Simulation summary

crystal & symmetry & functional & remark & computed band gap [eV] & experimental value \\
\hline
KGaO2 & #46 & r²SCAN & - & 3.62 & - \\
Sr2NF & #166 & HSE06 & - & 2.66 & - \\
HgIn2SiTe4 & #121 & r2SCAN+rVV10 & - & 0.00 & - \\
Cs3SbO3 & #198 & DD-r2SCANH with spin-orbit coupling & - & 5.52 & - \\
NaNdTi2O6 & #26 & HSE06 & 4f levels left out & 4.21 & - \\
KC4N3 & P-1 & HSE06 & - & 5.11 & - \\
RbNbS2 & #194 & HSE06 & - & 1.15 & - \\
CrB-type SrSi & #63 & r²SCAN & - & 0.00 & - \\
NaBiTi2O6 & #146 & HSE06 & - & 4.17 & Na0.5Bi0.5TiO3 (alloy, R3c): optical gap 3.03 eV (ceramic, direct-gap Tauc extrapolation, UV-visible Tauc plot) \\
ThAg2As2 & #164 & HSE06 with spin-orbit coupling & - & 1.14 & - \\
TiO(SO4) & #15 & r2SCAN+D4 & - & 3.11 & - \\
BaRu2Sb2 & #139 & r²SCAN & - & 0.00 & - \\
Tl5Se2Br & #140 & HSE06 & - & 0.52 & - \\
ThP2 & #62 & r²SCAN & - & 0.00 & - \\
TlIF & #12 & HSE06 & - & 3.09 & - \\
CsLiTeO3 & #160 & HSE06 & - & 4.82 & - \\
CuIn5Te8 & #111 & r2SCAN+rVV10 & - & 0.67 & CuIn5Te8 (alloy, I-42m): band gap 0.94 eV (UV-vis absorption) \\
LuCu4Se2I3 & P3m1 & HSE06 & - & 1.74 & - \\
Tl3AsO4 & #173 & DD-r2SCANH with spin-orbit coupling & - & 3.84 & - \\
CaZn2P2 & #164 & HSE06+D3 & - & 1.49 & - \\
BiScBr6 & #146 & HSE06 & - & 4.23 & - \\
PtI4 & #15 & HSE06 & - & 0.90 & - \\
Tl2MgZrS4 & C2/c & r²SCAN & - & 1.11 & - \\
LiAs & #14 & GW (G₀W₀@r2SCAN) & - & 1.20 & - \\